DFT results

tetragonal Co3Si (100) (I4/mmm, no. 139) (7.1 Å film) was studied in r2SCAN (remark: doubtful), where its work function equals 4.51 eV.
cubic Ta3TiMn8Al4 (Pm-3m, no. 221) was studied in PBEsol, where its net moment equals 0.56 μB per atom.
Within PBEsol, a neutral Nb antisite on the Cr site in a sheet of NbCr2Se6 (27-atom cell) (remark: doubtful) is found to have a net spin moment of the cell of 11.9 μB.
VNbO4 (P2/c) was studied in PBEsol, where its density of states within about 0.4 eV of the Fermi level equals 0.478 states/eV per atom, its spin polarisation near the Fermi level equals 94.68 % and its largest spin moment on one atom equals 1.435 μB.
tetragonal CaPd2InGa (100) (P4/nmm, no. 129) (6.5 Å film) was studied in PBEsol, where its work function equals 3.91 eV.
The (010) surface of Sr2HfPbO6 (P21/c) (11.8 Å film) was studied in HSE06, where its electron affinity equals 3.66 eV.
Within SG4, Sb substituting for Ge (site 1 of 5) in Ge5Si7 (Pm) (1 in 10) (remark: doubtful: it includes the strain energy of another functional's geometry) is found to have a substitution energy of 0.94 eV.
Within PET-OMat-S (machine-learned potential), orthorhombic LaCoO3 (Pnma, no. 62) is found to have a volume of 11.6 Å³ per atom. Experiment gives LaCoO3 (Pm-3m) a volume of 11.15 Å³/atom (diffraction).
hexagonal BaCdOPo (11-20) (P63mc, no. 186) (4.5 Å film) was studied in r2SCAN+D4, where its computed smallest direct gap equals 2.425 eV.
orthorhombic Ti3CN2 (010) (Cmcm, no. 63) (12.7 Å film) was studied in HISS, where its work function equals 3.17 eV.
Within HSE06, zinc blende CdS is found to have a computed widest gap near the Fermi level of 2.123 eV and a computed gap between filled and empty levels of 2.123 eV. As measured, CdS (F-43m) has a band gap of 2.42 eV (sphalerite, 298 K).
Within r2SCAN, orthorhombic Nb8Ge (Fmmm, no. 69) is found to have a computed band gap of 0.00 eV.